{"formula": "L12 Al3Lu", "case": "under biaxial strain of -1% in the (001) plane", "xc": "WC", "remark": "doubtful", "mean Fermi velocity [10⁵ m/s]": 7.345}
{"formula": "Pd3Cu", "sg": "Cmmm", "xc": "DFT (r2SCAN)", "remark": "doubtful", "mean Fermi velocity [10⁵ m/s]": 3.545}
{"formula": "tetragonal LuPb2", "sg": "I4/mmm, #139", "xc": "DFT (LDA)", "remark": "doubtful", "mean Fermi velocity [10⁵ m/s]": 6.349}
{"formula": "tetragonal AuGaO2", "sg": "P4/mmm, #123", "xc": "vdW-DF2", "mean Fermi velocity [10⁵ m/s]": 1.946}
{"formula": "Au2CuSn", "sg": "P3m1", "xc": "DFT (r2SCAN)", "remark": "doubtful", "mean Fermi velocity [10⁵ m/s]": 9.113}
{"formula": "Ru2CoNi", "sg": "P4/mmm", "case": "on the lattice of Fe2CoNi", "xc": "DFT-PBE", "remark": "doubtful", "mean Fermi velocity [10⁵ m/s]": 2.768}
{"formula": "cubic cadmium selenide", "sg": "Fm-3m, #225", "xc": "LDA (VWN)", "mean Fermi velocity [10⁵ m/s]": 4.341}
{"formula": "CdSnS2", "sg": "P4mm", "case": "at 2 GPa", "xc": "DFT (LDA)", "mean Fermi velocity [10⁵ m/s]": 4.147}
{"formula": "orthorhombic Cu3Ni", "sg": "Pmm2, #25", "xc": "DFT-PBEsol", "remark": "doubtful", "mean Fermi velocity [10⁵ m/s]": 4.432}
{"formula": "L10 CuNi", "xc": "revPBE", "mean Fermi velocity [10⁵ m/s]": 2.721}
{"formula": "α′-Ag3In", "sg": "Pm-3m", "xc": "SCAN", "mean Fermi velocity [10⁵ m/s]": 12.71}
{"formula": "L12 Ag3Au", "sg": "Pm-3m, #221", "xc": "DFT-PBE", "remark": "doubtful", "mean Fermi velocity [10⁵ m/s]": 10.85}
{"formula": "cubic zirconium diselenide", "sg": "Fm-3m, #225", "xc": "DFT-PBEsol", "mean Fermi velocity [10⁵ m/s]": 3.519}
{"formula": "tetragonal Fe3Mn", "sg": "P4/mmm, #123", "xc": "DFT (LDA)", "remark": "doubtful", "mean Fermi velocity [10⁵ m/s]": 2.312, "energy relative to the C2/m structure [meV/atom]": 134.7}
{"formula": "tetragonal MoN2Ti", "sg": "P4/mmm, #123", "case": "at the lattice parameters of TiNbN2", "xc": "LAK", "remark": "doubtful", "mean Fermi velocity [10⁵ m/s]": 5.040}
{"formula": "cubic calcium disilicide", "sg": "Fm-3m, #225", "xc": "vdW-DF", "remark": "doubtful", "mean Fermi velocity [10⁵ m/s]": 5.277}
{"formula": "δ-tantalum nitride", "xc": "AM05", "remark": "doubtful", "mean Fermi velocity [10⁵ m/s]": 9.757}
{"formula": "silver", "xc": "DFT-PBE", "mean Fermi velocity [10⁵ m/s]": 13.91, "shear modulus (Hill average) [GPa]": 27.66, "Young's modulus (Hill average) [GPa]": 75.46, "elastic constant C11 [GPa]": 112.5, "elastic constant C12 [GPa]": 82.69, "elastic constant C44 [GPa]": 41.83, "experiment": "shear modulus = 28 GPa (single crystal), Young's modulus = 75 GPa (fcc), C11 = 124 GPa (single crystal, 300 K), C12 = 89.7 GPa (fcc, single crystal, 298 K), C44 = 46.1 GPa (fcc, 298 K)"}
{"formula": "tetragonal tantalum diarsenide", "sg": "I4/mmm, #139", "case": "at the lattice parameters of WAs2", "xc": "vdW-DF-C09", "remark": "doubtful", "mean Fermi velocity [10⁵ m/s]": 4.737}
{"formula": "tetragonal N2NbZr", "sg": "P4/mmm, #123", "xc": "DFT-PBEsol", "remark": "doubtful", "mean Fermi velocity [10⁵ m/s]": 8.528}
{"formula": "rhombohedral GaInNSb", "sg": "R3m, #160", "xc": "WC", "remark": "doubtful", "mean Fermi velocity [10⁵ m/s]": 4.490}
{"formula": "cubic Ag2Pb", "sg": "Fm-3m, #225", "xc": "DFT-PBE", "mean Fermi velocity [10⁵ m/s]": 9.783}
{"formula": "InSbNAs", "sg": "P3m1", "case": "on the lattice of InGaNAs", "xc": "DFT-PBEsol", "remark": "doubtful", "mean Fermi velocity [10⁵ m/s]": 5.997}
{"formula": "tetragonal NbRu", "sg": "P4/mmm, #123", "case": "at 5 gigapascals", "xc": "DFT-PBE", "mean Fermi velocity [10⁵ m/s]": 4.764}
{"formula": "rock-salt cerium antimonide", "case": "under biaxial strain of -1% in the (001) plane", "xc": "DFT (LDA)", "mean Fermi velocity [10⁵ m/s]": 0.531, "largest spin moment on one atom [μB]": 1.096, "experiment": "unstrained CeSb (magnetically ordered phases, Fm-3m): ordered moment = 2 μB (for Ce, quoted from earlier experiments)"}
{"formula": "trigonal HfSTe", "sg": "P3m1, #156", "xc": "LDA (VWN)", "mean Fermi velocity [10⁵ m/s]": 3.396}
{"formula": "tetragonal Hg2Pt", "sg": "P4/mmm, #123", "case": "uniaxial strain ε = +3% along [110]", "xc": "DFT-PBEsol", "remark": "doubtful", "mean Fermi velocity [10⁵ m/s]": 9.217}
{"formula": "L21 AlCo2Fe", "case": "uniaxial strain ε = +1% along [001]", "xc": "PBE+rVV10L", "mean Fermi velocity [10⁵ m/s]": 6.389, "largest spin moment on one atom [μB]": 2.751, "experiment": "CoFe0.5Al0.5 (Pm-3m): ordered moment = 2.68 μB (film, 10 nm, for Fe, 300 K, XMCD sum rules)"}
{"formula": "cubic FeNi3", "sg": "Fm-3m, #225", "xc": "DFT-PBEsol", "mean Fermi velocity [10⁵ m/s]": 2.427, "largest spin moment on one atom [μB]": 2.854, "experiment": "FeNi3 (Pm-3m): ordered moment = 3 μB (for Fe, ordered alloy, approximate value, neutron scattering)"}
{"formula": "cubic CaHoPd2", "sg": "Fm-3m, #225", "case": "under biaxial strain of +1.5% in the (001) plane", "xc": "DFT-PBEsol", "remark": "not the ground state", "mean Fermi velocity [10⁵ m/s]": 0.988, "spin polarisation near the Fermi level [%]": -84.81, "largest spin moment on one atom [μB]": 3.532, "energy relative to the unstrained cell [meV/atom]": 2.712, "mean in-plane stress, positive in tension [GPa]": 1.552}
{"formula": "rhombohedral AgAl3", "sg": "R-3m, #166", "case": "at the lattice parameters of NiAl3", "xc": "DFT (r2SCAN)", "mean Fermi velocity [10⁵ m/s]": 9.377}
{"formula": "tetragonal GePb3", "sg": "P-4m2, #115", "xc": "SCAN", "remark": "doubtful", "mean Fermi velocity [10⁵ m/s]": 5.884}